Crystal & Symmetry & System & Theory & Remark & Result & experiment \\
\hline
MgZnGeO4 & C2/m & N substituting for O (site 1 of 3), 12.5% N & r2SCAN & - & theoretical largest E$_{g}$ near the Fermi energy 1.606 eV; theoretical electronic gap between occupied and empty levels 0.237 eV & - \\
SrCdF$_{4}$ & R-3m, No. 166 & substitutional Sc impurity at the Sr site (Sc$_{Sr}$), 1 out of 4 & r2SCAN & - & theoretical largest E$_{g}$ near the Fermi energy 4.532 eV; theoretical electronic gap between occupied and empty levels 0.000 eV & - \\
alpha-SnSe & - & - & HSE06@PBE & - & theoretical largest E$_{g}$ near the Fermi energy 1.069 eV; theoretical electronic gap between occupied and empty levels 1.069 eV & band gap 0.88 eV (B29) \\
InGa5N6 & Cm & neutral In-on-Ga antisite (site 5 of 5), 36-atom cell & PBEsol & - & theoretical largest E$_{g}$ near the Fermi energy 1.182 eV; theoretical electronic gap between occupied and empty levels 1.182 eV & - \\
ZnIn2S4 & Fd-3m & neutral In-on-Zn antisite, 28-atom cell & LDA & - & theoretical largest E$_{g}$ near the Fermi energy 1.058 eV; theoretical electronic gap between occupied and empty levels 0.000 eV & undoped ZnIn2S4 (Fd-3m): band gap 2.0 eV (powder, UV-vis absorption edge) \\
HfSn3O8 & P2/m & neutral O vacancy (site 4 of 4), 24-atom cell & HSE06@PBE & - & theoretical largest E$_{g}$ near the Fermi energy 1.592 eV; theoretical electronic gap between occupied and empty levels 1.592 eV & - \\
ordered WS$_{1.5}$Se$_{0.5}$ & P3m1, No. 156 & substitutional As impurity at the Se site (As$_{Se}$), 1 out of 4 & rev-vdW-DF2 & - & theoretical largest E$_{g}$ near the Fermi energy 0.825 eV; theoretical electronic gap between occupied and empty levels 0.000 eV & - \\
ScGaAl2N4 & P3m1 & neutral Al-on-Ga antisite, 32-atom cell & PBE0 & - & theoretical largest E$_{g}$ near the Fermi energy 5.117 eV; theoretical electronic gap between occupied and empty levels 5.117 eV & - \\
CaMgF4 & P4/mmm & Na substituting for Ca, 1 in 4 & vdW-DF2 & - & theoretical largest E$_{g}$ near the Fermi energy 6.294 eV; theoretical electronic gap between occupied and empty levels 0.000 eV & - \\
B$_{6}$Sb$_{5}$N & P31m, No. 157 & - & PBE & - & theoretical largest E$_{g}$ near the Fermi energy 0.368 eV; theoretical electronic gap between occupied and empty levels 0.368 eV & - \\
ordered Ge$_{0.75}$Si$_{0.25}$O$_{2}$ & P2/m, No. 10 & - & r²SCANh & - & theoretical largest E$_{g}$ near the Fermi energy 3.542 eV; theoretical electronic gap between occupied and empty levels 3.542 eV & - \\
SnSi$_{5}$C$_{6}$ & P31m, No. 157 & substitutional P impurity at the C site (P$_{C}$) (site 2 of 3), 1 out of 18 & vdW-DF-C09 & - & theoretical largest E$_{g}$ near the Fermi energy 2.115 eV; theoretical electronic gap between occupied and empty levels 0.000 eV & - \\
BiSbTe$_{3}$ & P1, No. 1 & neutral Te vacancy (V$_{Te}$) (site 9 of 9), calculated in a cell of 30 atoms & LDA & - & theoretical largest E$_{g}$ near the Fermi energy 0.279 eV; theoretical electronic gap between occupied and empty levels 0.279 eV & - \\
ordered Ge$_{0.25}$Si$_{0.75}$O$_{2}$ & C2, No. 5 & neutral Si vacancy (V$_{Si}$) (site 2 of 2), calculated in a cell of 24 atoms & HSE06@PBE & - & theoretical largest E$_{g}$ near the Fermi energy 2.692 eV; theoretical electronic gap between occupied and empty levels 2.102 eV; total magnetization of the cell 4 μB; maximum local spin moment 0.562 μB & - \\
W2MoS6 & - & sheet & HSE03 & - & theoretical largest E$_{g}$ near the Fermi energy 2.082 eV; theoretical electronic gap between occupied and empty levels 2.082 eV & - \\
InAlP2 & P3m1 & neutral Al vacancy (site 1 of 2), 32-atom cell & LDA & doubtful: the moment doesn't fit the electron count, so bands are partly filled on this k-mesh & theoretical largest E$_{g}$ near the Fermi energy 0.830 eV; theoretical electronic gap between occupied and empty levels 0.000 eV & In0.5Al0.5P (zincblende random alloy, F-43m): smallest direct gap 2.6 eV (film, low-temperature optical absorption) \\
LuIn$_{2}$GaO$_{6}$ & R3, No. 146 & - & HSEsol & - & theoretical largest E$_{g}$ near the Fermi energy 3.358 eV; theoretical electronic gap between occupied and empty levels 3.358 eV & - \\
demicheleite-(I) (BiSI) & Pnma & neutral I vacancy, 24-atom cell & PBE & - & theoretical largest E$_{g}$ near the Fermi energy 1.274 eV; theoretical electronic gap between occupied and empty levels 0.000 eV & undoped BiSI (Pnma): band gap 1.59 eV \\
In4Al3GaSe12 & R3 & - & HSE03 & - & theoretical largest E$_{g}$ near the Fermi energy 0.390 eV; theoretical electronic gap between occupied and empty levels 0.390 eV & - \\
Mg$_{5}$ZnO$_{6}$ & Cmmm, No. 65 & neutral Mg vacancy (V$_{Mg}$) (site 3 of 3), calculated in a cell of 24 atoms & r2SCAN & - & theoretical largest E$_{g}$ near the Fermi energy 4.088 eV; theoretical electronic gap between occupied and empty levels 0.000 eV & - \\
chalcopyrite ZnSnP$_{2}$ & I-42d, No. 122 & neutral P vacancy (V$_{P}$), calculated in a cell of 32 atoms & optB88-vdW & doubtful: the moment doesn't fit the electron count, so bands are partly filled on this k-mesh & theoretical largest E$_{g}$ near the Fermi energy 0.413 eV; theoretical electronic gap between occupied and empty levels 0.000 eV & undoped ZnSnP2 (chalcopyrite, I-42d): band gap 1.66 eV (at Γ) \\
zinc-blende AlAs & F-43m, No. 216 & neutral Al-on-As antisite defect (Al$_{As}$), calculated in a cell of 32 atoms & PBE+D3(BJ) & doubtful & theoretical largest E$_{g}$ near the Fermi energy 0.596 eV & undoped AlAs (F-43m): band gap 2.16 eV (298 K) \\
ordered In$_{0.5}$Ga$_{0.5}$AlO$_{3}$ & R3, No. 146 & neutral In vacancy (V$_{In}$), calculated in a cell of 40 atoms & PBE & - & theoretical largest E$_{g}$ near the Fermi energy 2.857 eV; theoretical electronic gap between occupied and empty levels 0.000 eV & - \\
ordered MoSe$_{1.5}$Te$_{0.5}$ & P3m1, No. 156 & neutral Se-on-Te antisite defect (Se$_{Te}$), -1.5% biaxial strain in the (0001) plane, 24-atom supercell & vdW-DF-cx & - & theoretical largest E$_{g}$ near the Fermi energy 0.717 eV; theoretical electronic gap between occupied and empty levels 0.717 eV & MoSe1.5Te0.5 (alloy, P63/mmc): optical gap 1.42 eV (1 layer, photoluminescence peak) \\
GeTiO$_{4}$ & Cmmm, No. 65 & - & PBE & - & theoretical largest E$_{g}$ near the Fermi energy 1.291 eV; theoretical electronic gap between occupied and empty levels 1.291 eV & - \\
Ba$_{4}$Ti$_{2}$PtO$_{10}$ & Cmce, No. 64 & neutral O vacancy (V$_{O}$) (next to 2 Ti), calculated in a cell of 34 atoms & PBEsol0 & doubtful: the moment doesn't fit the electron count, so bands are partly filled on this k-mesh & theoretical largest E$_{g}$ near the Fermi energy 2.249 eV; theoretical electronic gap between occupied and empty levels 0.000 eV; total magnetization of the cell 1 μB; maximum local spin moment 0.242 μB & - \\
CdHgI4 & P-4m2 & Te substituting for I (next to 2 Cd), 1 in 16 & PBE0 & doubtful & theoretical largest E$_{g}$ near the Fermi energy 1.872 eV & - \\
Li6ZnCl8 & Fm-3m & neutral F interstitial, 30-atom cell & HSE06@PBE & - & theoretical largest E$_{g}$ near the Fermi energy 3.472 eV; theoretical electronic gap between occupied and empty levels 1.923 eV; total magnetization of the cell 1 μB; maximum local spin moment 0.245 μB & - \\
Ge2SiN4 & Cc & - & LDA & - & theoretical largest E$_{g}$ near the Fermi energy 2.771 eV; theoretical electronic gap between occupied and empty levels 2.771 eV & - \\
LiOH & - & neutral H vacancy (V$_{H}$) in a sheet, calculated in a cell of 24 atoms & revPBE & - & theoretical largest E$_{g}$ near the Fermi energy 2.592 eV; theoretical electronic gap between occupied and empty levels 1.076 eV & - \\
ordered Ga$_{1.5}$Al$_{0.5}$O$_{3}$ & R3, No. 146 & - & GLLB-SC & - & theoretical largest E$_{g}$ near the Fermi energy 5.712 eV; theoretical electronic gap between occupied and empty levels 5.712 eV & Ga1.5Al0.5O3 (alloy, monoclinic beta, C2/m): band gap 5.15 eV (film, XPS energy loss onset) \\
SrCdPI & Pmm2, No. 25 & substitutional Hg impurity at the Cd site (Hg$_{Cd}$), 1 out of 8 & HSE06@PBE & - & theoretical largest E$_{g}$ near the Fermi energy 1.755 eV; theoretical electronic gap between occupied and empty levels 1.755 eV & - \\